First-principles data

CsCl-type TiOs was studied in MACE-MPA-0 (machine-learned potential), where its cell volume per atom equals 15 Å³ per atom. When it is measured, the volume is 14.61 Å³/atom (diffraction).